{"compound": "Al2O3", "space_group": "R-3, no. 148", "method": "PBE", "density [g/cm³]": 3.695, "mean distance to the nearest neighbour [Å]": 1.863, "lattice constant a [Å]": 4.841, "lattice constant c [Å]": 13.55, "shortest distance from Al to another atom [Å]": 1.845, "measured": "Al2O3 (phase not stated): density 3.97 g/cm³ (298 K, fibers)"}
{"compound": "Y3Si2F", "space_group": "P-4m2, no. 115", "method": "PBEsol", "density [g/cm³]": 4.165, "mean distance to the nearest neighbour [Å]": 2.593, "lattice constant a [Å]": 3.905, "lattice constant c [Å]": 8.938, "mean distance from the Y site to its first shell of neighbours [Å]": 2.593}
{"compound": "Mo3WSe8", "space_group": "P-6m2, no. 187", "method": "rev-vdW-DF2", "density [g/cm³]": 7.428, "mean distance to the nearest neighbour [Å]": 2.541, "lattice constant a [Å]": 3.303, "lattice constant c [Å]": 26.11, "mean distance from the Se site to its 3 nearest neighbours [Å]": 2.541}
{"compound": "CoMnP", "space_group": "Pnma, no. 62", "method": "LDA", "density [g/cm³]": 7.690, "mean distance to the nearest neighbour [Å]": 2.197, "lattice constant a [Å]": 5.644, "lattice constant b [Å]": 3.400, "lattice constant c [Å]": 6.519, "mean distance from the Co site to its 12 nearest neighbours [Å]": 2.450, "measured": "a = 5.96, b = 3.49, c = 6.717 Å (diffraction, on the paper's own axes)"}
{"compound": "Zr2NbGeO8", "space_group": "P-4m2, no. 115", "method": "PBE", "density [g/cm³]": 5.844, "mean distance to the nearest neighbour [Å]": 2.010, "lattice constant a [Å]": 3.560, "lattice constant c [Å]": 10.67, "mean distance from the Ge site to its 4 nearest neighbours [Å]": 2.001}
{"compound": "orthorhombic TiLaO3", "space_group": "Pnma, no. 62", "method": "PBEsol", "density [g/cm³]": 6.473, "mean distance to the nearest neighbour [Å]": 2.087, "lattice constant a [Å]": 5.585, "lattice constant b [Å]": 7.826, "lattice constant c [Å]": 5.511, "mean distance from the Ti site to its 6 nearest neighbours [Å]": 1.998, "measured": "a = 5.607, b = 7.918, c = 5.625 Å (orthorhombic GdFeO3-type perovskite, 298 K, Pnma setting, diffraction, on the paper's own axes)"}
{"compound": "CdMgS2", "space_group": "P3m1", "method": "PBE", "density [g/cm³]": 3.391, "mean distance to the nearest neighbour [Å]": 2.495, "lattice constant a [Å]": 4.124, "lattice constant c [Å]": 6.677, "mean distance from the S site to its 4 nearest neighbours [Å]": 2.520}
{"compound": "matlockite (PbFCl)", "method": "r2SCAN", "density [g/cm³]": 7.106, "mean distance to the nearest neighbour [Å]": 2.719, "lattice constant a [Å]": 4.107, "lattice constant c [Å]": 7.251, "mean distance from the Pb site to its 4 nearest neighbours [Å]": 2.535, "measured": "density 7.129 g/cm³ (matlockite), a = 4.1, c = 7.22 Å (matlockite, single crystal, X-ray rotation and Laue)"}
{"compound": "spinel ZnCr2S4", "space_group": "Fd-3m", "system": "-1.5% uniaxial strain along [001]", "method": "PBE", "density [g/cm³]": 3.933, "mean distance to the nearest neighbour [Å]": 2.364, "shortest distance from Cr to its first shell of neighbours [Å]": 2.396, "longest distance from Cr to its first shell of neighbours [Å]": 2.409, "mean transverse strain [%]": 0.506, "measured": "unstrained ZnCr2S4 (kalininite, Fd-3m): density 4.04 g/cm³"}
{"compound": "hexagonal close-packed Al", "method": "PBEsol", "density [g/cm³]": 2.744, "mean distance to the nearest neighbour [Å]": 2.841, "lattice constant a [Å]": 2.841, "lattice constant c [Å]": 4.671, "mean distance from the Al site to its 12 nearest neighbours [Å]": 2.847, "measured": "Al (phase not stated): density 2.7 g/cm³ (4.2 K, 99.7% purity)"}
{"compound": "NbW2CN2", "space_group": "Cm, no. 8", "system": "Cm configuration, 67% heteroatomic pairs", "method": "r2SCAN", "density [g/cm³]": 12.36, "mean distance to the nearest neighbour [Å]": 2.047, "lattice constant a [Å]": 10.35, "lattice constant b [Å]": 5.747, "lattice constant c [Å]": 5.234, "β of the conventional cell [°]": 120.3}
{"compound": "BeSiCO", "space_group": "Pmm2", "method": "PBEsol", "density [g/cm³]": 3.026, "mean distance to the nearest neighbour [Å]": 1.777}
{"compound": "CuLi2I3", "space_group": "P-3m1, no. 164", "method": "PBEsol", "density [g/cm³]": 5.206, "mean distance to the nearest neighbour [Å]": 2.872, "lattice constant a [Å]": 4.097, "lattice constant c [Å]": 10.05, "mean distance from the I site to its 6 nearest neighbours [Å]": 2.900}
{"compound": "Cu8Ni3Co", "space_group": "Pm-3m, no. 221", "system": "-3.6% equibiaxial strain in (110)", "method": "PBE", "density [g/cm³]": 7.603, "mean distance to the nearest neighbour [Å]": 2.337, "shortest distance from Co to its first shell of neighbours [Å]": 2.346, "longest distance from Co to its first shell of neighbours [Å]": 2.403, "strain normal to the (110) plane [%]": 4.764}
{"compound": "VCoPt2Si4", "space_group": "Pm, no. 6", "method": "PBE", "density [g/cm³]": 8.940, "mean distance to the nearest neighbour [Å]": 2.400, "lattice constant a [Å]": 5.460, "lattice constant b [Å]": 3.396, "lattice constant c [Å]": 6.135, "β of the conventional cell [°]": 90.19}
{"compound": "Co3Te4", "space_group": "Fd-3m, no. 227", "system": "+3% equibiaxial strain in (001)", "method": "PBE", "density [g/cm³]": 7.550, "mean distance to the nearest neighbour [Å]": 2.487, "shortest distance from Te to its first shell of neighbours [Å]": 2.457, "longest distance from Te to its first shell of neighbours [Å]": 2.598, "strain normal to the (001) plane [%]": -3.159}
{"compound": "Ni2V", "space_group": "I4/mmm, no. 139", "method": "PBE", "density [g/cm³]": 7.999, "mean distance to the nearest neighbour [Å]": 2.475, "lattice constant a [Å]": 3.015, "lattice constant c [Å]": 7.688, "mean distance from the V site to its 10 nearest neighbours [Å]": 2.497}
{"compound": "Mg3CTe", "space_group": "Pm-3m, no. 221", "system": "+2.4% equibiaxial strain in (001)", "method": "PBEsol", "density [g/cm³]": 3.848, "mean distance to the nearest neighbour [Å]": 2.427, "shortest distance from Mg to its first shell of neighbours [Å]": 2.199, "longest distance from Mg to its first shell of neighbours [Å]": 2.283, "strain normal to the (001) plane [%]": -1.398}
{"compound": "Ti3PbO8", "space_group": "Cmmm, no. 65", "method": "PBEsol", "density [g/cm³]": 5.908, "mean distance to the nearest neighbour [Å]": 1.965, "lattice constant a [Å]": 6.620, "lattice constant b [Å]": 6.627, "lattice constant c [Å]": 6.135, "mean distance from the Ti site to its 6 nearest neighbours [Å]": 1.966}
{"compound": "HfSiZr2O8", "space_group": "I-42m, no. 121", "method": "PBEsol", "density [g/cm³]": 6.784, "mean distance to the nearest neighbour [Å]": 1.888, "lattice constant a [Å]": 4.938, "lattice constant c [Å]": 10.38, "mean distance from the Si site to its 4 nearest neighbours [Å]": 1.680}
{"compound": "GeSnO4", "space_group": "P6_3mc, no. 186", "method": "r2SCAN", "density [g/cm³]": 2.891, "mean distance to the nearest neighbour [Å]": 1.751, "lattice constant a [Å]": 5.922, "lattice constant c [Å]": 9.657, "mean distance from the Sn site to its 4 nearest neighbours [Å]": 1.905}
{"compound": "In2GaAlSb4", "space_group": "R3m", "method": "PBE", "density [g/cm³]": 5.075, "mean distance to the nearest neighbour [Å]": 2.741, "lattice constant a [Å]": 4.549, "lattice constant c [Å]": 44.55, "mean distance from the Sb site to its 4 nearest neighbours [Å]": 2.787}
{"compound": "GaAlY6N8", "space_group": "C2/m, no. 12", "method": "PBE", "density [g/cm³]": 5.777, "mean distance to the nearest neighbour [Å]": 2.338, "lattice constant a [Å]": 21.66, "lattice constant b [Å]": 3.381, "lattice constant c [Å]": 5.850, "β of the conventional cell [°]": 95.09}
{"compound": "Mn2Ga2Ca4O11", "space_group": "P4/mmm, no. 123", "method": "PBE", "remark": "not the ground state", "density [g/cm³]": 4.433, "mean distance to the nearest neighbour [Å]": 2.032, "lattice constant a [Å]": 5.375, "lattice constant c [Å]": 7.594, "mean distance from the Ga site to its 5 nearest neighbours [Å]": 1.895}